MnFeSi<sub>4</sub> [I422]
functional: DFT (PBEsol)
mean atomic volume: 12 A^3/atom

MnPdPt<sub>2</sub>Ni<sub>4</sub> [Pmm2]
functional: PET-OMat-S (machine-learned potential)
mean atomic volume: 13 A^3/atom

MoFeCuZn [P4mm]
functional: PET-OMat-S (machine-learned potential)
mean atomic volume: 13 A^3/atom

thallium monotelluride [I4/mcm], -1% isotropic strain within the (100) plane
functional: MACE-MPA-0 (machine-learned potential)
mean atomic volume: 34 A^3/atom
experiment: unstrained TlTe (I4/mcm): volume 32.37 Å³/atom (diffraction)

Pt<sub>4</sub>P<sub>7</sub>Sb [R3]
functional: MACE-MPA-0 (machine-learned potential)
mean atomic volume: 17 A^3/atom

Pb<sub>2</sub>SSe [Pmm2]
functional: PET-MAD-S 1.6 (machine-learned potential)
mean atomic volume: 28 A^3/atom

BaFe<sub>2</sub>PBi [I4mm]
functional: DFT (PBEsol)
mean atomic volume: 21 A^3/atom

Fe<sub>8</sub>Co<sub>5</sub>Ni<sub>3</sub> [P2/m]
functional: EAM (force field)
remark: doubtful: it relaxed to a cell whose proportions differ from the given one's by over 8%
mean atomic volume: 11 A^3/atom

CoAl<sub>7</sub> [Pmmm], +1.5% isotropic strain within the (001) plane
functional: SevenNet-l3i5 (machine-learned potential)
remark: doubtful: it relaxed to a cell whose proportions differ from the given one's by over 8%
mean atomic volume: 15 A^3/atom

B82 Ni<sub>2</sub>In, P = 4 GPa
functional: r2SCAN meta-GGA
mean atomic volume: 13 A^3/atom
experiment: Ni2In (P63/mmc) at ambient pressure: volume 13.56 Å³/atom (diffraction)

zinc-blende SiGe [F-43m], +2.4% isotropic strain within the (110) plane
functional: DFT-LDA
mean atomic volume: 21 A^3/atom

ZrRuN<sub>2</sub> [R-3m], -1.5% uniaxial strain parallel to [11-20]
functional: SevenNet-0+D3(BJ) (machine-learned potential)
mean atomic volume: 11 A^3/atom

TiHf<sub>2</sub>NbO<sub>8</sub> [Pmmm]
functional: DFT (PBEsol)
mean atomic volume: 12 A^3/atom

AgIn<sub>2</sub>Sn [Cmmm]
functional: DFT (PBE)
mean atomic volume: 25 A^3/atom

SrCaZr<sub>2</sub>O<sub>6</sub> [I-42m], -2% uniaxial strain parallel to [001]
functional: SevenNet-l3i5 (machine-learned potential)
mean atomic volume: 14 A^3/atom

tetragonal strontium tin oxide
functional: rigid-ion Morse (force field)
mean atomic volume: 13 A^3/atom
experiment: SrSnO3 (Pnma): volume 13.13 Å³/atom (diffraction)

MnCoPdNi [Pmm2], +0.75% isotropic strain within the (100) plane
functional: DFT (PBEsol)
mean atomic volume: 12 A^3/atom

TaWC<sub>2</sub> [R-3m]
functional: SevenNet-l3i5 (machine-learned potential)
mean atomic volume: 11 A^3/atom

ZrSnHf<sub>2</sub>Si<sub>4</sub>O<sub>16</sub> [Immm]
functional: PET-MAD-S 1.6 (machine-learned potential)
mean atomic volume: 10 A^3/atom

romarchite (tin(II) oxide), +1% isotropic strain within the (001) plane
functional: r2SCAN+D3(BJ)
mean atomic volume: 17 A^3/atom
experiment: unstrained SnO (P4/nmm): volume 18.13 Å³/atom (296 K, diffraction)

Co<sub>2</sub>Ni<sub>2</sub>Cu [R-3m], -1.5% isotropic strain within the (0001) plane
functional: PET-OMat-S (machine-learned potential)
mean atomic volume: 11 A^3/atom

ScTaO4 [P-4m2]
functional: DFT (PBE)
mean atomic volume: 11 A^3/atom

Mn<sub>2</sub>FeNi [P4/mmm], -1.5% isotropic strain within the (100) plane
functional: DFT (PBEsol)
mean atomic volume: 11 A^3/atom

RuAgCuIn [Pmmm]
functional: AM05
mean atomic volume: 15 A^3/atom